Calculations on a neutral As vacancy in AlB4N4As (space group I-4m2) (50-atom cell, from the pure elements) with PET-OMat-S (machine-learned potential) yield an E_f of -4.53 eV. With HSE06 hybrid DFT, we obtain for In4GaAs5 (space group No. 160) a computed direct band gap of 0.335 eV. Measurements on In0.8Ga0.2As (alloy, zinc blende, F-43m) find a band gap of 0.56 eV (film, 77 K, photoluminescence). With MACE-MPA-0 (machine-learned potential), we obtain for a neutral iodine vacancy (site 1 of 2) in a sheet of TaOI2 (32-site supercell, all Δμ = 0 relative to the elemental phases) an E_f of 1.59 eV. With DFT (PBEsol), we obtain for a RhCo4Pt3(010) slab (space group No. 12) (film thickness 6.6 Å) a specific surface energy of 2.53 J m-2. Calculations on Rb3TeF (space group No. 221) with PET-MAD-S 1.6+D3(BJ) (machine-learned potential) yield a G_VRH of 13.25 GPa, a polycrystalline Young's modulus (Hill) of 33.10 GPa, a second-order elastic constant C11 of 46.48 GPa, a second-order elastic constant C12 of 9.77 GPa, a second-order elastic constant C44 of 10.62 GPa and a Poisson's ratio (Voigt–Reuss–Hill average) of 0.249. Calculations on TaNb3O8F4 (space group No. 25) with r2SCAN meta-GGA (remark: doubtful) yield a directional harmonic mean hole mass ⟨1/mh*⟩⁻¹ of 1.417 m_0. Calculations on CaAl2B2O7 (space group No. 167) with r2SCAN meta-GGA yield a mean atomic volume of 13.1 A^3/atom. Calculations on IrBiS (space group Pca21) with MVS yield an effective mass of electrons of 0.68 m_0. With r2SCAN meta-GGA, we obtain for Bi substituting for Fe in L12 FePd3 (space group Pm-3m) (1 in 8) a length of lattice vector a of 3.893 Å, a doped-site bond distance d_avg, averaged over the 12 nearest neighbours of 2.838 Å and a relative change in mean atomic volume of 2.503 %. With HSE06+D3(BJ), we obtain for a neutral titanium-on-platinum antisite defect (site 2 of 2) in TiPt3Se8 (space group No. 164) (36-site supercell, all Δμ = 0 relative to the elemental phases) (remark: doubtful: it includes the strain energy of another functional's geometry) an E_f of -1.79 eV. Calculations on RbHoS2 (space group R-3m) with TM (remark: not the ground state) yield a highest spin magnetic moment among all atomic sites of 3.885 μ_B. With r2SCAN meta-GGA, we obtain for a Rh4PtGa5(110) slab (space group No. 123) (film thickness 8.3 Å) a specific surface energy of 1.38 J m-2. With HSEsol, we obtain for Ta4Ir4Al7Pb (space group I4/mmm) (middle pair) an electronic DOS in a window of about ±0.4 eV centered on the Fermi energy of 0.256 states/eV per atom. Calculations on an arsenic dopant on a polonium site in Ba2CdPoO6 (space group No. 225) (1 of 4 replaced) with AM05 yield a total spin magnetic moment of the cell of 1.074 μ_B and a highest spin magnetic moment among all atomic sites of 0.144 μ_B. Calculations on a two-dimensional (2D) nanosheet of hafnium(IV) selenide with DFT-LDA yield a computed largest energy gap near the Fermi level of 0.641 eV and a computed HOMO-LUMO gap of 0.641 eV. Calculations on a nitrogen dopant on a boron site in Pd2B (space group No. 58) (1 of 8 replaced) with MVS yield an electronic DOS in a window of about ±0.4 eV centered on the Fermi energy of 0.261 states/eV per atom.